S₃SeSn₂ (Pmc2₁, no. 26) | DFT (LDA) | volume: 22.4 Å³ per atom
Ag₂GeS₃ (Cmc2₁, no. 36) | DFT-PBE | volume: 23.0 Å³ per atom; vs expt.: volume = 22.06 Å³/atom (diffraction)
3C-germanium carbide | DFT-r2SCAN | volume: 11.9 Å³ per atom
GaN₂Sc (Pmc2₁, no. 26) | PET-MAD-S 1.6 (machine-learned potential) | volume: 12.8 Å³ per atom
Ga₂In₂Se₃Te (Fmm2, no. 42) | MACE-MPA-0 (machine-learned potential) | volume: 28.4 Å³ per atom
C₃TiZr₂ (Immm, no. 71) | PET-OMAD-S (machine-learned potential) | volume: 11.8 Å³ per atom
PdNi (R-3m) | MACE-MPA-0 (machine-learned potential) | volume: 13.4 Å³ per atom
Cd₂SSe₂TeZn₂ (Pmm2, no. 25) | DFT-PBE | volume: 27.0 Å³ per atom